Calculated properties

Q: What does r²SCAN+D3(BJ)-ATM give for Ag2SeI4 [I4/m] (on the lattice of Ag2TeI4)?
A: The softest optical mode frequency at q = 0 (negative if unstable) is 34.14 cm⁻¹, the orientationally averaged electronic relative permittivity εr,∞ is 6.277 and the n∞ (orientational average) is 2.505.

Task: estimate the MACE-MPA-0 (machine-learned potential) result for α-cristobalite germanium dioxide.
Answer: volume per atom 16 Å3/atom
In experiments on GeO2 (P42/mnm), the volume is 9.26 Å³/atom (diffraction).

Task: estimate the DFT-PBEsol result for Nb3C2 [R3m].
Answer: calculated energy gap 0.0 eV

Q: What does DFT-PBEsol give for Al4N3As [Pmm2]?
A: The density of states within about 0.2 eV of the Fermi energy is 0.106 states/eV per atom.